DFT results

compound; symmetry; system; functional; remark; result; experiment
K3LaF6; C2/m; (010) surface, 13.3 Å film; PBEsol; -; electron affinity (EA) 1.82 eV; -
intermetallic IrNi5Zn4; P4/mmm, no. 123; (101) facet, 10.4 Å film; LDA; -; electronic density of states near the Fermi level (within about 0.2 eV) 0.774 states/eV per atom; -
Mg3V2O8 (magnesium orthovanadate); R-3m, no. 166; -; LDA; -; mean atomic volume 10.7 A^3/atom; -
intermetallic Nb10AgAu; C2/m, no. 12; -; optB88-vdW; -; electronic density of states near the Fermi level (within about 0.4 eV) 0.956 states/eV per atom; -
Ba2OHI; -; film, in (100) orientation,, about 12 Å thick (on the ordered crystal's own axes); r2SCAN; -; electron affinity (EA) 1.10 eV; -
W3GeSi5; Fmm2, no. 42; -; AM05; -; electronic density of states near the Fermi level (within about 0.4 eV) 0.144 states/eV per atom; -
scandium palladium germanide (ScPd7Ge2); I4/mmm, no. 139; (100) facet, 6.0 Å film; r2SCAN; -; electronic density of states near the Fermi level (within about 0.2 eV) 0.381 states/eV per atom; -
chalcopyrite copper aluminum diselenide; -; Sn_{Se} center, 1 in 16; r2SCANh; -; "calculated maximum bandgap in the neighbourhood of the Fermi energy 0.673 eV; calculated HOMO-LUMO energy gap ΔE_HL 0.000 eV; total spin moment per cell 0.000 μB; maximum spin magnetic moment on a single atom 0.000 μB"; undoped CuAlSe2 (I-42d): band gap = 2.61 eV (diffuse reflectance)
columbite-type tin dioxide; -; -; HSE06; -; "lattice parameter a 4.723 Å; lattice parameter b 5.736 Å; unit-cell edge length c 5.225 Å; crystal density 7.072 g/cm3; mean distance to the closest neighbouring atom 2.031 Å; minimum interatomic distance 2.031 Å"; "a = 4.714, b = 5.727, c = 5.214 Å (powder, X-ray diffraction, on the paper's own axes); SnO2 (phase not stated): density = 6950 kg/m³, or 6.95 g/cm³ (tetragonal)"
intermetallic FeCo3Ni3; R3m, no. 160; -; r2SCAN; -; E_form 0.01 eV per atom; -
calcium nickel germanide (CaNi4Ge6); I-42m, no. 121; (001) facet, 4.4 Å film; r2SCAN; -; WF 4.52 eV; -
BaCaS2; P63/mmc; -; HSE06; -; calculated minimum vertical band gap 3.667 eV; -
Ga3NPAs; Imm2, no. 44; -; PBEsol; -; bulk modulus 98 GPa; -
vanadium aluminum germanide (V8AlGe2); C2/m, no. 12; (100) facet, 10.8 Å film; PBEsol; -; surface energy σ 2.34 J/m2; -
intermetallic Ca4Pt2Pd; R-3m, no. 166; -; HSE06; doubtful: it includes the strain energy of another functional's geometry; E_form -0.83 eV per atom; -
Ti3VMn4; P4/mmm; neutral Ti vacancy (site 1 of 2), 32-atom cell; r2SCAN; doubtful; "mean outward displacement of first-shell atoms from the defect site -0.038 Å; greatest distance moved by any host atom 0.042 Å"; -
gallium aluminum telluride (GaAl2Te3); C2/m, no. 12; 2D slab, 2 layers; LDA; -; calculated bandgap 1.55 eV; -
Ti2Ir2Co2ZnAl; P-4m2, no. 115; -; r2SCAN; -; "electronic density of states near the Fermi level (within about 0.4 eV) 0.330 states/eV per atom; spin polarisation near the Fermi level 56.59 %; maximum spin magnetic moment on a single atom 1.085 μB"; -
CuAlSTe; Cc, no. 9; Sb_{Te} center, 1 in 8; r2SCAN; -; "total spin moment per cell 1 μB; maximum spin magnetic moment on a single atom 0.184 μB"; -
Be2Zn3SSe4; I-4m2, no. 119; (100) facet, 7.6 Å film; HISS; -; electron affinity (EA) 2.92 eV; -
indium copper gallium oxide (InCuGa2O4); C2/m, no. 12; Ga_{Cu}^{0} center, 32-atom cell; TM; -; electronic density of states near the Fermi level (within about 0.4 eV) 0.155 states/eV per atom; -
intermetallic LaSc2Ga2; I4/mmm, no. 139; Ga_{La}^{0} center, 25-atom cell; r2SCAN; -; electronic density of states near the Fermi level (within about 0.4 eV) 0.967 states/eV per atom; -
gamma-trititanium pentoxide; -; Be_{O} center (site 1 of 3), 1 in 20; HSEsol; -; electronic density of states near the Fermi level (within about 0.4 eV) 0.232 states/eV per atom; -
Ba3SiO5 (tribarium silicate); P-43m, no. 215; -; DD-r2SCANH; -; calculated bandgap 5.74 eV; -